compound  space group  system  theory  remark  result  measured
V4Te3Se5  Pm  -  PBEsol  -  mean atomic volume 20 Å³/atom  -
BaO<sub>6</sub>RuSrTi  F-43m, cubic  +4.5% [111] uniaxial strain, lateral dimensions fixed  HSE06  -  magnetization M 0.2 μB/atom  -
Al<sub>4</sub>CaSr<sub>5</sub>  P4/mmm, tetragonal  -  r2SCAN  -  E<sub>form</sub> -0.1 eV/atom  -
CdCu<sub>2</sub>SeSnTe<sub>3</sub>  Cm, monoclinic  uniaxial strain ∥ [100]: -2%  MACE-MPA-0 (machine-learned potential)  -  strain energy per atom 1.607 meV/atom; σ (uniaxial, tension positive) -0.861 GPa  -
AlMo<sub>5</sub>  Cmmm, orthorhombic  (010) biaxial strain, ε = -1.5%  PBEsol  -  DOS within ~0.2 eV of E<sub>F</sub> 0.727 states/eV per atom; strain energy per atom 6.588 meV/atom; ⟨σ<sub>∥</sub>⟩ (tension positive) -4.829 GPa  -
Nb<sub>4</sub>Ta<sub>3</sub>W<sub>2</sub>  P-3m1, trigonal  constrained to the Nb<sub>4</sub>W<sub>2</sub>Mo<sub>3</sub> lattice  vdW-DF-C09  doubtful  DOS within ~0.2 eV of E<sub>F</sub> 0.954 states/eV per atom  -
SSe<sub>3</sub>W<sub>2</sub>  Imm2, orthorhombic  -  GFN1-xTB (tight binding)  -  mean atomic volume 18 Å³/atom  -
Cu3AuS2  R32  +4.5% uniaxial strain along [0001]  SevenNet-l3i5 (machine-learned potential)  -  strain energy per atom 3.282 meV/atom; σ (uniaxial, tension positive) 1.010 GPa  -
ε-Ti2N  P42/mnm  -  r2SCAN  -  mean atomic volume 12 Å³/atom  volume 12.37 Å³/atom (diffraction)
Aurivillius-phase BaBi<sub>2</sub>O<sub>9</sub>Ta<sub>2</sub>  I4/mmm, tetragonal  -  SCAN  -  E<sub>form</sub> -2.6 eV/atom  -
BiO<sub>4</sub>Sb  Cmmm, orthorhombic  -  optPBE-vdW  -  hole conductivity effective mass (directional harmonic mean) 0.722 m₀; median energy of optical transitions 5.453 eV  -
urea (CH<sub>4</sub>N<sub>2</sub>O)  -  pressure: 4 GPa  HSE06+D3  -  a-axis length 5.174 angstrom; c-axis lattice parameter 4.589 angstrom; volumetric mass density 1.623 g/cm³; mean distance to the closest neighbouring atom 1.075 angstrom; shortest bond length from O to its first coordination sphere 1.270 angstrom; distance from oxygen to the furthest atom in its first coordination sphere 1.270 angstrom  CH4N2O (P-421m) at ambient pressure: a = 5.578, c = 4.686 Å (293 K, diffraction)
Al<sub>2</sub>CdO<sub>4</sub>  R3m, rhombohedral  -  EV93  -  hole conductivity effective mass (directional harmonic mean) 4.745 m₀  -
Ga<sub>2</sub>SSe<sub>2</sub>  Immm, orthorhombic  -  TASK  -  DOS within ~0.2 eV of E<sub>F</sub> 0.171 states/eV per atom  -
CsVCl3  P63/mmc  +1.5% biaxial strain in the (0001) plane  PBEsol  doubtful: the run may have ended in a false, metastable or unconverged electronic or spin state  mean atomic volume 26 Å³/atom  unstrained CsVCl3 (P63/mmc): volume 27.28 Å³/atom (diffraction)
KMgBiCl6  P312  at 3 GPa  PBEsol  -  hole conductivity effective mass (directional harmonic mean) 2.277 m₀  -
Cs2CuTlF6  Fm-3m  on the lattice of Rb2CuTlF6  PBEsol  -  magnetization M 0.0 μB/atom  -
Al<sub>2</sub>MnNi<sub>3</sub>  P4/mmm, tetragonal  -  PBEsol  -  bulk modulus 171 GPa  -
Si3Sn  Fm-3m  -  r2SCAN  -  volumetric mass density 4.702 g/cm³; mean distance to the closest neighbouring atom 2.855 angstrom; a-axis length 6.594 angstrom; avg. NN distance at the Si site (8 neighbors) 2.855 angstrom  -
Ba<sub>2</sub>InMg<sub>4</sub>Sn<sub>3</sub>  P-4m2, tetragonal  -  PET-OMat-S (machine-learned potential)  -  stiffness matrix element C11 57.86 GPa; stiffness matrix element C12 15.93 GPa; stiffness matrix element C13 24.45 GPa; stiffness matrix element C33 61.29 GPa; stiffness matrix element C44 -92.63 GPa  -
C5H5Cl3Zr  P21/m  at 1.5 GPa  PET-OMAD-S+D3(BJ) (machine-learned potential)  doubtful: it relaxed to a cell whose proportions differ from the given one's by over 8%  mean atomic volume 12 Å³/atom  -
C7H8Se  P21  at 2 GPa  rVV10  without LO-TO splitting  maximum zone-center phonon frequency (no LO-TO splitting) 3152 cm⁻¹  -
γ-CMo  P-6m2, hexagonal  -  PBEsol  -  bulk modulus 373 GPa  -
Ag<sub>2</sub>CoSiTe<sub>4</sub>  I-42m, tetragonal  (001) biaxial strain, ε = +1.6%  mBEEF  doubtful: the gap is so narrow that the bands may be crossed or inverted  computed electronic band gap 0.0 eV  -